crystal & space group & case & theory & remark & result & experiment \\
\hline
SnCo8 (101) & I4/mmm, no. 139 & 9.7 Å thick layer & r2SCAN+rVV10 & - & DOS within ~0.2 eV of EF 0.609 states/eV per atom; spin polarization near EF -49.14 %; largest local magnetic moment (spin contribution) 2.044 μB & - \\
CuIrMg4 & P4/mmm, no. 123 & neutral copper on the magnesium site (Cu_Mg) (13-fold site), 24 atoms/cell & r²SCAN & - & DOS within ~0.4 eV of EF 0.302 states/eV per atom & - \\
AlPt3 & Pm-3m, no. 221 & chromium-on-aluminum substitution (Cr_Al), 1 out of 8 & r²SCAN & - & ΔE_sub 1.76 eV & - \\
NiNa2Se2 & Cmc21, no. 36 & - & r²SCAN & - & bulk elastic modulus 39 GPa & - \\
SrIn2O4 & P21/m & - & PBEsol & - & absorption edge at α = 10 μm⁻¹ 3.357 eV; R at 589 nm 13.96 %; RI at 589 nm 2.193; imaginary refractive index (589 nm) 0.001; RI at 193 nm 2.250; imaginary refractive index (193 nm) 0.823 & - \\
Zn4CdO5 (100) & I-4, no. 82 & 14.7 Å thick layer & WC & - & conduction band minimum below the vacuum level 5.07 eV & - \\
BaAuGe & P213 & In substituting for Au, 1 in 8 & r²SCAN & - & lattice parameter along the a axis 6.983 Å; average bond length at the dopant site (3 nearest neighbors) 2.664 Å; volume change per atom 1.869 % & - \\
Ga2In2BAs5 & I-4m2, no. 119 & phosphorus-on-arsenic substitution (P_As) (next to 4 Ga), 1 out of 25 & SCAN0 & - & calculated largest Eg near the Fermi energy 1.450 eV; calculated gap between the highest occupied and lowest unoccupied levels 1.450 eV & - \\
ullmannite-type IrSbSe & - & - & r²SCAN & - & median photon energy hν for optical transitions 3.723 eV & - \\
La3Sb2S & P-3m1, no. 164 & neutral interstitial antimony (Sb_i), 24-atom supercell, referenced to the pure elements & HSE06 & doubtful: it includes the strain energy of another functional's geometry & ΔEf 1.84 eV & - \\
BiAuSr (11-20) & P-6m2, no. 187 & 9.5 Å thick layer & r²SCAN & - & DOS within ~0.2 eV of EF 0.252 states/eV per atom & - \\
NiMnCa3O6 & R-3c, no. 167 & - & HSEsol & not the ground state & calculated largest Eg near the Fermi energy 4.053 eV; calculated gap between the highest occupied and lowest unoccupied levels 4.053 eV; largest local magnetic moment (spin contribution) 2.711 μB & ordered moment = 2.2 μB (for Mn, neutron powder diffraction) \\
MoWTa2S8 & P3m1, no. 156 & vanadium-on-tantalum substitution (site 1 of 2), 1 out of 6 & HSE06 & doubtful: the run may have ended in a false, metastable or unconverged electronic or spin state & DOS within ~0.4 eV of EF 0.109 states/eV per atom; spin polarization near EF 3.62 %; total magnetization of the cell 0.430 μB & - \\
VNbO5 & Pnma, no. 62 & cadmium-on-vanadium substitution (Cd_V), 1 out of 4 & vdW-DF-cx & - & total magnetization of the cell 3 μB; largest local magnetic moment (spin contribution) 1.005 μB & - \\
TiZrGe2Te2 & P4mm, no. 99 & neutral germanium vacancy (V_Ge), 24-atom supercell, referenced to the pure elements & HSE06 & doubtful: it includes the strain energy of another functional's geometry & ΔEf 1.69 eV & - \\
Ti4CuNi & P4/mmm & - & EAM (force field) & doubtful: it relaxed to a cell whose proportions differ from the given one's by over 8% & bulk elastic modulus 114 GPa & - \\
TaHfN2 & P-3m1, no. 164 & titanium-on-hafnium substitution (Ti_Hf), 1 out of 9 & r²SCAN & - & DOS within ~0.4 eV of EF 0.423 states/eV per atom & - \\
GaPdY2 & Fm-3m, no. 225 & - & r2SCAN+D3(BJ)-ATM & - & formation energy per atom -0.78 eV atom⁻¹ & - \\
GaIn3PAs3 (11-20) & P3m1, no. 156 & 4.2 Å thick layer & HSE06 & - & ionization energy 5.87 eV & - \\
KHSe3 & P-1, no. 2 & - & PET-OMat-S (machine-learned potential) & doubtful: it relaxed to a cell whose proportions differ from the given one's by over 8% & bulk elastic modulus 6 GPa & - \\
Ca4Ir2Rh2AlGa & C2 & - & PBEsol & - & DOS within ~0.4 eV of EF 0.474 states/eV per atom; Voigt–Reuss–Hill shear modulus 39.92 GPa; Hill Young's modulus EH 104.7 GPa; highest Γ-point phonon frequency of the simulation cell 362.4 1/cm; ΔE_mix vs. Imm2 Ca2IrRhGa and Imm2 Ca2IrRhAl 0.015 meV atom⁻¹; ν_VRH 0.312 & - \\
Sn2S3Te & C2/m & - & HSE06+D3 & - & lattice parameter along the a axis 12.78 Å; unit cell dimension b 7.509 Å; lattice parameter c 9.097 Å; mass per unit volume 4.904 g cm⁻³; mean nearest-neighbor separation 2.619 Å; lattice parameter β (conventional cell) 134.3 deg & - \\
Zr3Mg (100) & Pmmn, no. 59 & 10.3 Å thick layer & r2SCAN+SOC & - & work function 4.08 eV & - \\
CsCl-type TlLa (110) & - & 11.1 Å thick layer & PET-OMAD-S (machine-learned potential) & - & surface energy 0.59 J m⁻² & - \\
RhPt2Zn & I4/mmm & (100) surface, 3.8 Å film & HSE06 & - & DOS within ~0.2 eV of EF 0.421 states/eV per atom; spin polarization near EF -29.10 %; largest local magnetic moment (spin contribution) 0.854 μB & - \\
Nb2Ta3N5 & P-6m2, no. 187 & - & r2SCAN-L & - & DOS within ~0.4 eV of EF 0.091 states/eV per atom & - \\
Al3Ga4P3As4 & Cm, no. 8 & neutral hydrogen interstitial (H_i), 28 atoms/cell & r2SCAN50 & doubtful: the run may have ended in a false, metastable or unconverged electronic or spin state & calculated largest Eg near the Fermi energy 1.595 eV; calculated gap between the highest occupied and lowest unoccupied levels 0.000 eV; total magnetization of the cell 0.500 μB; largest local magnetic moment (spin contribution) 0.056 μB & - \\
TaFePb2O6 (100) & I4/m, no. 87 & 11.2 Å thick layer & rMS-RPBEl & not the ground state & conduction band minimum below the vacuum level 4.19 eV & - \\
Sn3Au2 (10-11) & R-3c, no. 167 & 11.7 Å thick layer & AM05 & - & DOS within ~0.2 eV of EF 0.459 states/eV per atom & - \\
AlInN2 (010) & Pna21, no. 33 & 10.0 Å thick layer & HSE12s & - & conduction band minimum below the vacuum level 3.71 eV & - \\
VRb2F4 & I4/mmm, no. 139 & - & LDA & - & largest local magnetic moment (spin contribution) 2.628 μB & - \\
AlBAs2 & P1 & neutral Al-on-B antisite (site 1 of 3), 24-atom cell & DSH & - & calculated largest Eg near the Fermi energy 1.390 eV; calculated gap between the highest occupied and lowest unoccupied levels 1.390 eV & - \\